{"compound": "Zr4O", "space_group": "R-3", "method": "r2SCAN+rVV10", "calculated bandgap energy [eV]": 0.00}
{"compound": "Hf2C", "space_group": "P-3m1", "system": "(01-12) surface", "method": "DFT (r2SCAN)", "surface formation energy [J m-2]": 2.01}
{"compound": "Hg2CdI6", "space_group": "C2/c", "method": "r2SCAN+rVV10", "mass density [g/cc]": 5.83, "energy relative to the most stable decomposition products [meV atom⁻¹]": 30, "cohesive energy Ec [eV atom⁻¹]": 1.71}
{"compound": "Cs3Mg2Cl7", "space_group": "I4/mmm", "method": "DFT (r2SCAN)", "electronic part of the relative permittivity (εel)": 2.73}
{"compound": "In3AsTe3", "space_group": "Cm", "system": "(010) surface", "method": "r2SCAN+rVV10", "VBM depth below vacuum [eV]": 5.07}
{"compound": "MgAlSiN3", "space_group": "Cc", "method": "DFT (r2SCAN)", "volume [Å3/atom]": 10.5}
{"compound": "BaSi", "space_group": "Cmcm", "system": "compare: elements", "method": "RPBE", "volume calculated with the RPBE functional [Å3/atom]": 32.81, "formation energy computed using the RPBE functional [eV atom⁻¹]": -0.413, "lab value": "volume 30.97 Å³/atom (diffraction), formation enthalpy -100.2 kJ/mol, or -0.5193 eV/atom (powder, Knudsen effusion vapour pressures)"}
{"compound": "hafnium dodecaboride", "space_group": "Fm-3m", "method": "DFT (r2SCAN)", "E_f [eV atom⁻¹]": -0.20}
{"compound": "Ba4Zr3O10", "space_group": "I4/mmm", "method": "an estimate of Ce³⁺'s light (PBEsol ΔSCF and a learned potential's force constants)", "estimated Stokes shift of the Ce³⁺ emission [eV]": 0.34, "est. emission FWHM per band (Ce³⁺ doublet, 300 K) [meV]": 239}
{"compound": "GdPdPb", "space_group": "P-62m", "system": "(10-10) face", "method": "DFT (r2SCAN)", "surface formation energy [J m-2]": 1.02}
{"compound": "AgMg2InS4", "space_group": "Cm", "method": "hybrid DFT (HSE06)", "calculated lowest direct bandgap [eV]": 1.72}
{"compound": "Sc3Ru4Al", "space_group": "Im-3m", "method": "DFT (r2SCAN)", "magnetization M [μB/atom]": 0.00}
{"compound": "Bi2GeO5", "space_group": "Cmc2_1", "system": "(311) face", "method": "r2SCAN+rVV10", "surface formation energy [J m-2]": 0.96}
{"compound": "SrBi2O6", "space_group": "P-31m", "method": "DFT (r2SCAN)", "bulk modulus K [GPa]": 81}
{"compound": "SrTh3As4", "space_group": "Pmmm", "method": "r2SCAN+rVV10", "magnetization M [μB/atom]": 0.00}
{"compound": "NbS3-I", "space_group": "P-1", "method": "r2SCAN+D4", "E_f [eV atom⁻¹]": -0.96}
{"compound": "BaSrZnP2", "space_group": "Cmc21", "method": "hybrid DFT (HSE06)", "calculated bandgap energy [eV]": 1.29}
{"compound": "La36Mo5O66(SO6)", "space_group": "P-1", "method": "DFT (r2SCAN)", "E_f [eV atom⁻¹]": -3.38}
{"compound": "tantalum(IV) oxide", "space_group": "I4_1/a", "system": "without spin polarization", "method": "hybrid DFT (HSE06)", "calculated lowest direct bandgap [eV]": 1.55, "mass density [g/cc]": 10.10, "lab value": "TaO2 (P42/mnm): band gap 0.3 eV (film, spectroscopic ellipsometry); TaO2 (tetragonal, rutile-related): density 10.4 g/cm³"}
{"compound": "AuScO2", "space_group": "P63/mmc", "method": "hybrid DFT (HSE06)", "calculated bandgap energy [eV]": 2.97}
{"compound": "Hf2Ni2Pd", "space_group": "P4/mbm", "system": "(310) face, without spin polarization", "method": "DFT (r2SCAN)", "electron work function [eV]": 4.26}
{"compound": "C6H10O2N2·H2O", "space_group": "P-1", "method": "r2SCAN+rVV10", "volume [Å3/atom]": 8.0, "lab value": "volume 8.55 Å³/atom (diffraction)"}
{"compound": "Sr2VO4", "space_group": "P-1", "method": "r2SCAN+U", "calculated lowest direct bandgap [eV]": 1.02, "lab value": "Sr2VO4 (I4/mmm): band gap 0.2 eV (film, optical conductivity)"}
{"compound": "K2Ga4O7", "space_group": "P-31m", "method": "DFT (r2SCAN)", "magnetization M [μB/atom]": 0.00}